Calculated properties

Task: estimate the hybrid DFT (HSE06) result for rhombohedral Ba3SeO6 (R-3).
Answer: average electron effective mass 0.58 m_0

Task: estimate the HSE06+D3 result for β-acetonitrile (C2H3N) (Cmc21) (6 GPa).
Answer: unit-cell edge length a 5.370 Å, lattice constant b 4.819 Å, lattice parameter c 7.109 Å, calculated density 1.482 g cm⁻³, mean nearest-neighbor separation 1.109 Å and minimum distance from N to its nearest neighbors 1.153 Å
Measurements on C2H3N (Cmc21) find a = 6.187, b = 5.282, c = 7.887 Å (206 K, diffraction, on the paper's own axes).

Task: estimate the DFT-PBEsol result for rhombohedral Zr5Zn2C3 (R-3m).
Answer: electronic DOS in a window of about ±0.2 eV centered on the Fermi energy 0.616 states/eV per atom

Q: What does DFT (r2SCAN) give for orthorhombic BaSrCuP2 (Cmc21) ((001) in-plane biaxial strain of -1%)?
A: The volume per atom is 27.0 A^3/atom.

Task: estimate the DFT (LDA) result for orthorhombic Zr3Bi2As (Cmcm) (with the lattice vectors of Zr3Bi2Sb).
Answer: electronic DOS in a window of about ±0.4 eV centered on the Fermi energy 0.624 states/eV per atom

Q: What does WC give for tetragonal Ba2Sc2Sn2O (I4/mmm) (remark: doubtful)?
A: The index of refraction n for 589 nm light is 2.788.

Q: What does SOGGA11 give for trigonal ordered Zn0.375Hg0.625Se0.5Te0.5 (P3m1) (Cm-ordered, unlike-pair fraction 50%)?
A: The hole conductivity effective mass (directional harmonic mean) is 0.143 m_0.

Q: What does DFT (LDA) give for Ti4N5 (I4/m) (+5.4% shear strain between [110] and [001])?
A: The electronic DOS in a window of about ±0.2 eV centered on the Fermi energy is 0.239 states/eV per atom.

Task: estimate the DFT-PBEsol result for orthorhombic Ti2CrCN2 (Fmm2) (12 GPa).
Answer: electronic DOS in a window of about ±0.4 eV centered on the Fermi energy 0.346 states/eV per atom and maximum site-projected spin moment 1.757 Bohr magnetons

Task: estimate the mBJ result for monoclinic Pb5SnS5Se (Pm).
Answer: calculated electronic band gap 0.71 eV

Task: estimate the WC result for orthorhombic BiNbO4 (Cmc21) (remark: doubtful).
Answer: average electron effective mass 0.91 m_0

Q: What does HISS give for Cu2Sb-type MnAlGe (P4/nmm) ((001) in-plane biaxial strain of -1.5%)?
A: The net spin moment is 1.07 μB/atom.
Experimentally, unstrained MnAlGe (Cu2Sb type, P4/nmm) has a saturation moment per atom of 0.567 μB (spontaneous moment).